C5H7N3O2 (P21/c): calculated and measured properties

Volume: experiment: 10.00 Å³/atom (290 K, diffraction) | calculated: r2SCAN+rVV10 9.03 Å³/atom